DFT results

Mg2CoRuGe2 (Ibam) was studied in r2SCAN, where its computed E_gap equals 0.00 eV.

WSCl4 (P-1) was studied in HSE06, where its computed E_gap equals 2.76 eV.

Within HSE06, SrSnSe2 (P21/m) is found to have a computed E_gap of 0.93 eV.

Within HSE06, NiMnO2(OH) (Cmc21) is found to have a computed E_gap of 3.63 eV.

Mg5PdIn2 (I4/mmm) was studied in r2SCAN, where its computed E_gap equals 0.00 eV.

Within r2SCAN+U, Ca3LaFe4O12 (Pm) is found to have a computed E_gap of 0.00 eV.

Within r2SCAN, Sc2Mg3 (R-3m) is found to have a computed E_gap of 0.00 eV.

Within HSE06, Sm4Ge3S12 (R3c) (remark: 4f levels left out) is found to have a computed E_gap of 2.94 eV.

Cr(SO4)2Cl (C2/m) was studied in HSE06, where its computed E_gap equals 0.00 eV.

Within HSE06, C14H14N2O5 (P-1) is found to have a computed E_gap of 3.38 eV.

Within r2SCAN, Sc3Ru2 (I4/mmm) is found to have a computed E_gap of 0.00 eV.

Within HSE06, ZnAl2Se4 (Fd-3m) is found to have a computed E_gap of 2.50 eV. Experimentally, ZnAl2Se4 (I-4) has a band gap of 3.52 eV (13 K, optical energy gap).

C18H16CoN6O2S2 (P-1) was studied in HSE06, where its computed E_gap equals 3.01 eV.

Within r2SCAN+rVV10, CsRbZnBr4 (P21/m) is found to have a computed E_gap of 4.33 eV.

Zr6PtSi2 (P-62m) was studied in r2SCAN, where its computed E_gap equals 0.00 eV.

Within HSE06, C8H9CoNO6 (P-1) is found to have a computed E_gap of 3.70 eV.